Simulation summary

With HSE06, we obtain for ZnSrO2 in #33 a calculated band gap of 3.7 eV. When ZnSrO2 (Pnma) is measured, the band gap is 3.95 eV (nanostructure, optical absorption edge).
With HSE06, we obtain for a slab cut parallel to the (100) plane of Au3Pd8 (about 8 Å thick ({510} on the underlying cubic axes), with Pt for the outermost Pd) a calculated band gap of 0.0 eV.
Calculations on the (10-10) surface plane of InNiY in #189 (19.1 Å film) with EV93 yield a calculated band gap of 0.0 eV.
With AM05, we obtain for zinc-blende SnGe a calculated band gap of 0.0 eV.
Calculations on Na2KCsTeSe in #6 with PBEsol yield a calculated band gap of 1.9 eV.
With HSE12, we obtain for the (101) surface plane of Al2Os in #139 (8.9 Å film) a calculated band gap of 0.0 eV.
With SCAN+rVV10, we obtain for Bi2AuF12 in #2 a calculated band gap of 0.0 eV.
With HSE12s, we obtain for MnCrV4 in #123 a calculated band gap of 0.0 eV.
Calculations on the (010) surface of Ti5Ge in Cmmm (12.7 Å film) with HSE06 yield a calculated band gap of 0.0 eV.
With AM05, we obtain for SrLa2 in I4/mmm a calculated band gap of 0.0 eV.
Calculations on SnIn2Ag8 in #12 with r2SCAN yield a calculated band gap of 0.0 eV.
Calculations on a (100) film of Sc2Al3Ge2 (about 10 Å thick (on the ordered crystal's own axes), with Mg for the outermost Al) with r2SCAN yield a calculated band gap of 0.0 eV.
Calculations on the (100) surface plane of Ni2ZrSi2 in #139 (11.2 Å film) with mBEEF yield a calculated band gap of 0.0 eV.
With HSE06+D3, we obtain for a two-dimensional (2D) nanosheet of Ga6Te5Se in #8 (2 layers) a calculated band gap of 1.9 eV.
Calculations on CdCaPH in #186 with HISS yield a calculated band gap of 2.2 eV.
With HSE06, we obtain for the (001) surface plane of Ga2V2Nb in #12 (9.7 Å film) a calculated band gap of 0.0 eV.
Calculations on the (100) surface plane of CuYOSe in #129 (9.6 Å film) with HSE06 yield a calculated band gap of 1.7 eV. When bulk CuYOSe (tetragonal, P4/nmm) is measured, the optical gap is 2.58 eV (powder, direct, diffuse reflection).
With r2SCAN, we obtain for the (001) surface plane of Ir4Cr in #87 (3.8 Å film) (remark: doubtful) a calculated band gap of 0.0 eV.
Calculations on SnMgCa2BaSiO8 in #143 with r2SCAN yield a calculated band gap of 3.9 eV.
With PBEsol, we obtain for the (11-20) surface plane of Al2CuTi in #166 (7.1 Å film) a calculated band gap of 0.0 eV.
With PBEsol, we obtain for PdGeSe in #29 a calculated band gap of 0.0 eV.
With HSE06, we obtain for Ga2ZnAg4Ca in #166 a calculated band gap of 0.0 eV.
Calculations on the (11-20) surface of Sc4Ag2CuAl in R-3m (7.1 Å film) with HSE06 yield a calculated band gap of 0.0 eV.
Calculations on the (001) surface plane of Ni7Co4Fe in #2 (6.0 Å film) with HSE06 yield a calculated band gap of 0.0 eV.